We ran HSE06 hybrid DFT on B3N2Sb [R32] and found that its theoretical smallest direct gap is 1.732 eV.

We ran HSE06 hybrid DFT on GaAlNP [No. 156] (under uniaxial strain of +1.5% in the [0001] direction) and found that its elastic strain energy is 2.746 meV/atom and its uniaxial normal stress (compression negative) is 3.879 GPa.

We ran r2SCAN meta-GGA on Mg$_{4}$Pb$_{2}$Se$_{5}$S [No. 12] and found that its mean atomic volume is 22.9 Å³ per atom.

When Re2FeAl [Pmmm] is calculated with AM05, the density of states within about 0.4 eV of the Fermi energy is 0.875 states/eV per atom, the spin polarisation of the electronic states near the Fermi level is 8.37 % and the highest spin moment of any atom is 0.941 Bohr magnetons.

When AlBiO$_{3}$ [No. 12] ((001) biaxial strain, ε = +2%) is calculated with DFT-LDA, the mean atomic volume is 12.0 Å³ per atom.

When Mg$_{2}$Zn$_{3}$S$_{2}$Se$_{3}$ [No. 160] is calculated with r2SCAN meta-GGA (remark: without LO-TO splitting), the top zone-centre optical mode is 381 cm^-1.

We ran AM05 on chalcopyrite MgSiP$_{2}$ (+2% [110] uniaxial strain, lateral dimensions fixed) and found that its theoretical smallest direct gap is 1.240 eV. As measured, unstrained MgSiP2 (chalcopyrite, I-42d) has a band gap of 2.34 eV (UV-vis-NIR transmittance).

We ran DFT (PBEsol) on In$_{3}$GaP$_{2}$Sb$_{2}$ [No. 5] and found that its E$_{form}$ is -0.14 eV atom⁻¹.

When Mg$_{3}$PbSe$_{4}$ [No. 47] is calculated with PET-OMat-S (machine-learned potential), the mean atomic volume is 23.5 Å³ per atom.

We ran r2SCAN+SOC on Sn$_{2}$SeTe [No. 166] (remark: doubtful: it includes the strain energy of another functional's geometry) and found that its E$_{form}$ is -0.32 eV atom⁻¹.

When RuAl$_{2}$ [No. 62] is calculated with DFT (PBEsol), the mean atomic volume is 13.8 Å³ per atom.

When Ge [P43212] (+3% biaxial strain in the (001) plane) is calculated with r2SCAN meta-GGA, the mean atomic volume is 21.8 Å³ per atom. When unstrained Ge (P43212) is measured, the volume is 20.45 Å³/atom (diffraction).

When NiCuZnAl [No. 216] is calculated with DFT (PBEsol) (remark: without LO-TO splitting), the top zone-centre optical mode is 299 cm^-1.

When ScCo$_{3}$Al$_{4}$ [No. 229] is calculated with DFT (PBEsol), the E$_{form}$ is -0.24 eV atom⁻¹.

We ran DFT (PBEsol) on zinc-blende BeO and found that its mean atomic volume is 6.8 Å³ per atom. Experiment gives BeO (P63mc) a volume of 6.90 Å³/atom (diffraction).

We ran mTASK on Ru$_{2}$AlSi [No. 225] (under uniaxial strain of -0.5% in the [110] direction) and found that its theoretical energy gap is 0.00 eV.

We ran HSE12s on LiCrSe2 [R3m] and found that its hole effective mass (harmonic mean over directions) is 0.493 m_e and its highest spin moment of any atom is 3.193 Bohr magnetons.

When ScI$_{3}$ [No. 148] ((0001) biaxial strain, ε = +3%) is calculated with rVV10, the theoretical smallest direct gap is 1.966 eV.

When FeAgO$_{4}$ [No. 82] is calculated with DFT (PBEsol), the speed of sound (shear waves, polycrystal) is 1.749 km/s and the Debye temperature (elastic) is 237.1 K.

When YPt$_{2}$Al [No. 166] is calculated with PET-MAD-S 1.6 (machine-learned potential) (remark: without LO-TO splitting), the top zone-centre optical mode is 326 cm^-1.

We ran r2SCAN+D3(BJ) on CO$_{2}$ [No. 5] ((001) biaxial strain, ε = -2%) and found that its theoretical smallest direct gap is 8.766 eV.

We ran r2SCAN meta-GGA on In4SbP3 [Pm-3m] and found that its density of states within about 0.2 eV of the Fermi energy is 0.562 states/eV per atom.

When LaAu$_{2}$Al [No. 166] is calculated with DFT (PBEsol), the Debye temperature (elastic) is 192.9 K.

We ran DFT (PBEsol) on VMo$_{2}$AlC$_{2}$ [No. 194] and found that its density of states within about 0.4 eV of the Fermi energy is 0.622 states/eV per atom, its polycrystalline shear modulus in the Voigt-Reuss-Hill approximation is 141.1 GPa, its Young's modulus (Voigt–Reuss–Hill average) is 354.1 GPa, its elastic stiffness c11 is 435.1 GPa, its elastic stiffness c12 is 138.8 GPa and its elastic stiffness c13 is 152.9 GPa.

When MnCo$_{2}$Ga$_{3}$ [No. 123] is calculated with DFT (PBEsol), the speed of sound (shear waves, polycrystal) is 2.983 km/s and the Debye temperature (elastic) is 435.1 K.

We ran HSE06 hybrid DFT on NbO [No. 166] and found that its mean atomic volume is 10.6 Å³ per atom. In the lab, NbO (Pm-3m) shows a volume of 12.44 Å³/atom (diffraction).

When PtGe2 [Fm-3m] is calculated with HSE06 hybrid DFT, the frequency of the lowest Γ-point optical mode (negative values denote imaginary frequencies) is 167.3 cm^-1.

We ran PET-OMat-S (machine-learned potential) on LaAgZn$_{2}$ [No. 166] (remark: doubtful: it relaxed to a cell whose proportions differ from the given one's by over 8%) and found that its bulk elastic modulus is 53 GPa.

When double perovskite Ba$_{2}$YSbO$_{6}$ is calculated with DFT (PBEsol), the ν$_{H}$ is 0.256, the longitudinal acoustic velocity (polycrystalline average) is 6.245 km/s, the speed of sound (shear waves, polycrystal) is 3.576 km/s and the Debye temperature (elastic) is 481.6 K.

We ran r2SCAN meta-GGA on MoRuIrO6 [P3m1] and found that its magnetic moment is 0.21 μ_B/atom.

We ran DFT (PBEsol) on NaLiS [F-43m] and found that its ν$_{H}$ is 0.327, its longitudinal acoustic velocity (polycrystalline average) is 5.448 km/s, its speed of sound (shear waves, polycrystal) is 2.760 km/s and its Debye temperature (elastic) is 342.8 K.

We ran rVV10 on V4I3Br5 [Cm] (remark: not the ground state) and found that its bulk elastic modulus is 25 GPa.